rev-vdW-DF2 predicts that stannous sulfide (Pmn21, orthorhombic) has a cell volume per atom of 25 A^3/atom. In the lab, SnS (Pnma) shows a volume of 24.19 Å³/atom (diffraction).

PW91 gives L12 YIn3 a cell volume per atom of 25 A^3/atom. In experiments on YIn3 (Pm-3m), the volume is 24.33 Å³/atom (diffraction).

PBE predicts that Co3PtSi4 (R3, rhombohedral) (pressure: 4 GPa) has an electronic DOS in a window of about ±0.2 eV centered on the Fermi energy of 0.443 states/eV per atom.

PBE+SOC predicts that an isolated sheet of TiSnS4 (+3% equibiaxial in-plane strain) has an EA of 6.3 eV.

r2SCAN predicts that Ti5RuAlC3 (R3m, rhombohedral) (+3% strain applied along the [0001] axis) has an electronic DOS in a window of about ±0.2 eV centered on the Fermi energy of 0.447 states/eV per atom, a strain energy of 10.46 meV/atom and a σ_uniaxial (tensile > 0) of 8.604 GPa.

PET-OMat-S (machine-learned potential) gives Ga4As2NSb (Pm) a cell volume per atom of 22 A^3/atom.

PBE gives CsCl-type CuZr (remark: doubtful) an electronic DOS in a window of about ±0.2 eV centered on the Fermi energy of 1.258 states/eV per atom.

PBEsol predicts that TaNbO5 (P2/m, monoclinic) has a calculated direct band gap of 1.810 eV.

MACE-MPA-0 (machine-learned potential) predicts that VTaNb2N4 (R-3m, rhombohedral) (remark: without LO-TO splitting) has a highest Γ-point phonon frequency of 513 cm^-1.

r2SCAN+rVV10 predicts that YbMn2Sb2 (P-3m1, trigonal) ((0001) in-plane biaxial strain of -3%) has a cell volume per atom of 25 A^3/atom. In experiments on unstrained YbMn2Sb2 (P-3m1), the volume is 26.35 Å³/atom (diffraction).

PBE gives HfNbGe2Si2 (C2) a formation energy from the elements of -0.4 eV/atom.

AM05 gives Nb2Zr2N3 (I4/mmm, tetragonal) a cell volume per atom of 13 A^3/atom.

MACE-MPA-0 (machine-learned potential) gives PbWO5 (Pm, monoclinic) an arithmetic mean of the Voigt and Reuss shear moduli of 47.68 GPa, an E_VRH of 120.2 GPa, a Poisson's ratio ν_H in the Hill approximation of 0.261, a longitudinal sound speed in the polycrystalline material of 4.368 km/s, a v_t (polycrystal) of 2.485 km/s and a Debye temperature from elastic constants of 337.5 K.

PBE gives aluminum orthotantalate (P-4m2, tetragonal) (pressure: 4 GPa) a (V − V_0)/V_0 of -2.117 %.

PBE+D3(BJ) predicts that PTaC2 (R3m, rhombohedral) has a cell volume per atom of 12 A^3/atom.

HSE06@PBE gives InGaSSe (P-3m1, trigonal) ((0001) in-plane biaxial strain of +1.2%) a calculated direct band gap of 1.106 eV.

HSE06@PBE gives M'-yttrium orthotantalate ((010)-plane biaxial strain: +2.4%, cell clamped out of plane) a calculated direct band gap of 6.274 eV. When unstrained YTaO4 (C2/c) is measured, the optical gap is 5.0 eV (single crystal, absorption edge from Tauc plots of polarized transmittance).

PET-OMat-S (machine-learned potential) predicts that Hg2ZnTe3 (C2) (+1% uniaxial strain along [001]) has a cell volume per atom of 32 A^3/atom.

GLLB-SC gives SnGe4SeTe4 (Cm) (remark: doubtful) a hole effective mass m_h* harmonically averaged over directions of 0.235 m_0.

r2SCAN gives GeSi3O8 (C2, monoclinic) (+1.6% strain along [010], no Poisson relaxation) an average nearest-neighbor distance of 1.626 Å, a minimum first-shell distance around O of 1.611 Å and a longest O bond length in the first coordination shell of 1.739 Å.

PW91 predicts that Sc5Sn3 (P63/mcm, hexagonal) has an electronic DOS in a window of about ±0.4 eV centered on the Fermi energy of 0.789 states/eV per atom.

CHGNet 0.3.0 (machine-learned potential) predicts that VTa2NbO8 (Cmmm, orthorhombic) ((010)-plane biaxial strain: -3%, cell clamped out of plane) has a strain energy of 35.20 meV/atom and an average in-plane stress (tensile positive) of -17.41 GPa.

PBE0 gives Ga3As2Sb (I-4m2) (on the lattice of In3As2Sb) (remark: doubtful: the run may have ended in a false, metastable or unconverged electronic or spin state) a calculated direct band gap of 0.300 eV.

r2SCAN gives GeBiSbTe4 (I-4m2, tetragonal) a cell volume per atom of 33 A^3/atom.